Y2PCl2F (Pmmm); PET-MAD-S 1.6 (machine-learned potential) (remark: without LO-TO splitting); top optical phonon: 407 cm⁻¹
V3S4Se2 (P-3m1); rVV10 (remark: without LO-TO splitting); top optical phonon: 386 cm⁻¹
ordered Sn0.25Ge0.75S0.25Se0.5Te0.25 (Pmm2); PET-OMat-S (machine-learned potential) (remark: without LO-TO splitting); top optical phonon: 209 cm⁻¹
ordered Si0.5Ge0.5 (Pmma), +5.4% shear strain between [010] and [100]; MACE-MPA-0 (machine-learned potential) (remark: without LO-TO splitting); top optical phonon: 413 cm⁻¹ [observed: Si0.5Ge0.5 (diamond-type random alloy, Fd-3m): highest zone-centre phonon = 490 cm⁻¹ (film, 300 K, Raman scattering)]
cubic silver(I) oxide; PBEsol+SOC (remark: without LO-TO splitting); top optical phonon: 563 cm⁻¹ [observed: highest zone-centre phonon = 540 cm⁻¹ (powder, 300 K, far-infrared absorption)]
SrAl2TiO6 (Imm2); MACE-MPA-0 (machine-learned potential) (remark: without LO-TO splitting); top optical phonon: 796 cm⁻¹
Li2SbBiO6 (R3); PET-OMAD-S+D3(BJ) (machine-learned potential) (remark: without LO-TO splitting); top optical phonon: 611 cm⁻¹
ordered W0.5Mo0.5Se2, 2D sheet; GGA-PBE (remark: without LO-TO splitting); top optical phonon: 333 cm⁻¹